- AlN in Fm$\bar{3}$m, under uniaxial strain of -3% in the [110] direction: r2SCAN directionally averaged hole effective mass (harmonic mean) 0.582 mₑ, energy difference ΔE with respect to the unstrained lattice 15.01 meV per atom, uniaxial stress σ (positive in tension) -19.85 GPa
- Be2ZnCd2SSe4 in P1, Cm order with 42% unlike pairs: HSE06 theoretical band gap 2.56 eV
- FeCoSi in Pnma: r2SCAN total magnetic moment per atom 0.94 μB/atom
- ordered NbAs$_{0.5}$P$_{0.5}$ in Cm, under uniaxial strain of +3% in the [001] direction: PBEsol+SOC N(E) within ~0.4 eV of E$_F$ 0.291 states/eV per atom
- cubic perovskite PbSnO$_3$: r²SCAN+rVV10 (remark: doubtful) directionally averaged hole effective mass (harmonic mean) 1.413 mₑ
- CrIrZn$_4$ in C2/m: PET-OMat-S (machine-learned potential) (remark: not the ground state) θ$_D$ from the mean sound velocity 356.5 K
- CoNi$_3$Cu$_4$ in P$\bar{4}$m2: PBEsol average volume per atom 10.8 Å3/atom
- Na$_2$PdNiO$_4$ in P2/m, 120° spin spiral: PBEsol N(E) within ~0.4 eV of E$_F$ 0.403 states/eV per atom, largest local spin magnetic moment μ$_{spin}$ 1.398 μB, energy relative to the FM-initialized state 15.74 meV per Ni atom
- B3 ZnO, [110]–[001] shear strain: +1.12%: DD-RSH-CAM theoretical band gap 3.20 eV [measured: unstrained ZnO (zinc blende, F-43m): band gap = 3.27 eV]
- Ge2TeSe6 in C2/m, on the lattice of Sn2TeSe6: rev-vdW-DF2 N(E) within ~0.2 eV of E$_F$ 0.221 states/eV per atom
- TaNb$_2$Ru$_8$Co in Cm: MACE-MPA-0 (machine-learned potential) ΔE$_f$ -0.14 eV per atom
- ordered RuSi$_{0.5}$Ge$_{0.5}$ in P3m1: PBEsol average volume per atom 13.0 Å3/atom
- CsLuO2 in R-3m: MACE-MPA-0 (machine-learned potential) softest optical mode frequency at q = 0 (negative if unstable) 50.62 cm-1
- monoclinic ZnWO$_4$, under uniaxial strain of -1% in the [001] direction: r2SCAN energy difference ΔE with respect to the unstrained lattice 0.751 meV per atom, uniaxial stress σ (positive in tension) -2.186 GPa
- Au4Ga4TeSe7 in Pm: SevenNet-l3i5 (machine-learned potential) ΔE$_f$ -0.36 eV per atom
- Ru$_3$CoAgAl$_4$ in Fmm2, +3.6% biaxial strain parallel to (001): HSE06 theoretical band gap 0.00 eV
- O4 Pd1 Pt1 Rb2 in No. 1: r2SCAN N(E) within ~0.4 eV of E$_F$ 0.615 states/eV per atom, total-energy difference E − E(ordered Amm2) -0.788 meV per atom
- U$_3$O$_8$ in Cmmm, initial structure: C222: optB86b-vdW+U largest local spin magnetic moment μ$_{spin}$ 1.061 μB
- Mg$_2$Ge$_5$ZnO$_8$ in P4mm, at a pressure of 2 GPa: rev-vdW-DF2 theoretical lowest direct band-gap energy E$_{dir}$ 1.152 eV
- YNi4Cd in F-43m: WC theoretical band gap 0.00 eV
- FeTlO3 in R-3, +0.75% shear strain between [1-100] and [11-20]: PBEsol+DMFT theoretical band gap 0.00 eV
- Sr$_4$Au$_3$Sb in I4/mmm, -1% biaxial strain parallel to (001): PET-OMAD-S (machine-learned potential) energy difference ΔE with respect to the unstrained lattice 1.379 meV per atom, direction-averaged in-plane stress σ$_{ip}$ (positive for tension) -0.793 GPa
- Ir$_3$Si in I4/mcm, -2% biaxial strain parallel to (110): OFR2 (remark: doubtful: the average over energy may be far from the value at the Fermi level itself, and can even change the other way) N(E) within ~0.2 eV of E$_F$ 0.594 states/eV per atom
- CsPbBr$_3$ in P4/mbm, under uniaxial strain of -1% in the [100] direction: PET-MAD-S 1.6 (machine-learned potential) average volume per atom 40.5 Å3/atom [measured: unstrained CsPbBr3 (Pnma): volume = 39.66 Å³/atom (293 K, diffraction)]
- Cs$_2$CaSnO$_4$ in P$\bar{1}$, P2/m site ordering: SevenNet-l3i5 (machine-learned potential) average volume per atom 18.1 Å3/atom
- SrNiCuSi in R3m: HSE06 (remark: doubtful: it includes the strain energy of another functional's geometry) ΔE$_f$ -0.38 eV per atom
- Sc$_3$Sb$_2$Bi in P6$_3$/mmc: MACE-MPA-0 (machine-learned potential) incompressibility 64 GPa
- Ca$_4$TiN$_4$ in P$\bar{1}$: MACE-MPA-0 (machine-learned potential) average volume per atom 15.9 Å3/atom [measured: volume = 15.77 Å³/atom (diffraction)]
- HgCd$_2$SSe$_2$ in Imm2: HSE06 θ$_D$ from the mean sound velocity 184.3 K
- C10H6S2 in P-1: rVV10 CBM effective mass 1.45 mₑ
- C$_{18}$H$_{10}$S$_4$ in P$\bar{1}$: r²SCAN+D3(BJ) softest optical mode frequency at q = 0 (negative if unstable) 42.62 cm-1
- Mn$_6$Bi$_2$P in P$\bar{6}$2m, AFM stacking of FM (0001) layers: r2SCAN N(E) within ~0.2 eV of E$_F$ 0.679 states/eV per atom, near-E$_F$ spin polarization 3.92 %, largest local spin magnetic moment μ$_{spin}$ 4.137 μB